Task: estimate the DFT-PBE result for zincblende InP.
Answer: bulk modulus 59 GPa
Measurements on InP (F-43m) find a bulk modulus of 71 GPa (from measured elastic constants).

Task: estimate the DFT-PBE result for rhombohedral In6P5As in R3.
Answer: mean electron effective mass 0.03 m_e

Q: What does DFT-r2SCAN give for inverse spinel SnZn2O4 in Imma (remark: doubtful)?
A: The hole mass (harmonic mean over directions) is 1.721 m_e.

Q: What does DFT-r2SCAN give for monoclinic ZnN4H8Br2 in C2/m (ε_biax = +1% in the (001) plane)?
A: The longest distance from Br to its first shell of neighbours is 2.524 Å and the strain normal to the (001) plane is -0.496 %.

Q: What does DFT-PBE give for cubic SnInAg in F-43m?
A: The density is 7.015 g/cm³, the mean distance to the nearest neighbour is 2.972 Å, the lattice constant a is 6.863 Å and the mean distance from the Ag site to its 4 nearest neighbours is 2.972 Å.

Task: estimate the DFT-PBEsol result for Al3PAs2 in Imm2 (at 3 GPa).
Answer: computed band gap 1.25 eV

Q: What does DFT-PBE give for Al7PAs6 in Imm2?
A: The formation energy is -0.50 eV/atom.

Q: What does DFT-PBE give for hexagonal AuK5PAs in P63mc?
A: The computed smallest direct gap is 0.792 eV.

Task: estimate the r2SCAN+rVV10 result for Mn2P2S3Se3 in R3.
Answer: volume 21.8 Å³/atom

Task: estimate the DFT-PBE result for monoclinic In2ScYN4 in Cm.
Answer: mean electron effective mass 0.15 m_e

Task: estimate the optB86b-vdW result for tetragonal WRbAs2F in P4/mmm.
Answer: formation energy -0.51 eV/atom

Q: What does rVV10 give for tetragonal FeSi2 in P4/mmm?
A: The density of states within about 0.2 eV of the Fermi level is 0.397 states/eV per atom and the mean Fermi velocity is 2.246 10⁵ m/s.

Q: What does DFT-PBEsol give for a sheet of WReSSe3 (-1.5% biaxial strain in its plane) (remark: doubtful)?
A: The work function is 4.08 eV.

Task: estimate the DFT-PBEsol result for cubic CsSnBr3 in Pm-3m (remark: doubtful: the gap is so narrow that the bands may be inverted).
Answer: mean electron effective mass 0.06 m_e

Q: What does PET-OMat-S (machine-learned potential) give for orthorhombic MoTaGeSi3 in Amm2?
A: The formation energy is -0.34 eV/atom.

Q: What does DFT-PBEsol give for MgO in P63/mmc?
A: The volume is 17.9 Å³/atom.
When MgO (Fm-3m) is measured, the volume is 9.34 Å³/atom (296 K, diffraction).